DFT (r2SCAN) predicts that SrMg₃SnN₄ in Cm, #8 has an energy of formation of -0.7 eV per atom.
DFT (r2SCAN) predicts that C₁₁H₁₈N₆ in P1̄, #2 has a r2SCAN gap without the coupling of 4.90 eV.
DFT (r2SCAN) gives L12 Pt3Pb in Pm-3m a colour CIELAB (L*) of 85, a colour CIELAB (a*) of -7, a colour CIELAB (b*) of 2 and a colour CIELAB (C*) of 7.
DFT (r2SCAN) gives Y₄NiRu₂ in R3̄m, #166 an interband ε2 (3 eV) of 12 and an interband ε2 (5 eV) of 8.9.
r²SCAN+rVV10 predicts that Ra₃In₂Bi₄ in C2/m, #12 has a states at Fermi level with spin-orbit coupling of 0.12 per eV per atom.
DFT (r2SCAN) predicts that Ti₄BBi₂ in I4/mcm, #140 has an electrons per atom (filled shells, Ti 3d) of 2.9, a band centre from the Fermi level (filled shells, Ti 3d) of -1.66 eV, an electrons per atom (filled shells, B 2p) of 2.6, a band centre from the Fermi level (filled shells, B 2p) of -3.00 eV, an electrons per atom (filled shells, Bi 6s) of 1.7 and a band centre from the Fermi level (filled shells, Bi 6s) of -11.42 eV.
r²SCAN+rVV10 predicts that Pb₅AuCl₁₂ in C2/m, #12 has an energy above hull of 101 meV/atom, a cohesive energy of 3.14 eV/atom, a density of 5.18 g/cm³ and a formation energy with spin-orbit coupling of -1.103 eV/atom.
DFT (r2SCAN) predicts that La₂AuGe₃ in Imm2, #44 has a plasma frequency of 3.49 eV, a rms Fermi velocity of 4.56 ×10⁵ m/s, a resistivity times mean free path of 20.2 ×10⁻¹⁶ Ω m², a lowest plasma frequency of 2.83 eV, a highest plasma frequency of 4.07 eV and a resistivity times mean free path along best axis of 14.4 ×10⁻¹⁶ Ω m².
hybrid DFT (HSE06) predicts that Cs₂NiBr₅ in I4mm, #107 has a theoretical least direct gap of 0.98 eV.
r²SCAN+rVV10 predicts that the 193Ir Mössbauer spectrum of La8IrAs3Te4 in R-3m has an isomer shift against Ir metal (Ir) of 3.48 mm/s.
r²SCAN+U predicts that FeAsO₄ in I4̄, #82 has a volume of 18 Å³ per atom. In the lab, FeAsO4 (P21/c) shows a volume of 12.36 Å³/atom (diffraction).
r²SCAN+rVV10 shifted to the HSE06 gap predicts that CsTl₂In₃Br₆ in C2/m, #12 has a refractive index at 589 nm (at 10° from c) of 2.49, a refractive index at 589 nm (along b) of 2.54 and a refractive index at 589 nm (nearly perpendicular to the bc plane) of 2.59.